With PBE, we obtain for rhombohedral WMoReC$_{3}$ [R3, no. 146] a V/N of 10.3 Å³ per atom.
With r²SCAN, we obtain for tetragonal Ni$_{2}$O(PO$_{4}$) [I4$_{1}$/amd, no. 141] a V/N of 10.3 Å³ per atom.
With r²SCAN, we obtain for tetragonal PtTl$_{2}$ [I4/mcm, no. 140] a V/N of 22.6 Å³ per atom. Measurements on it find a volume of 21.58 Å³/atom (diffraction).
With r²SCAN, we obtain for triclinic Pd(BF$_{4}$)F [P-1, no. 2] a V/N of 12.3 Å³ per atom.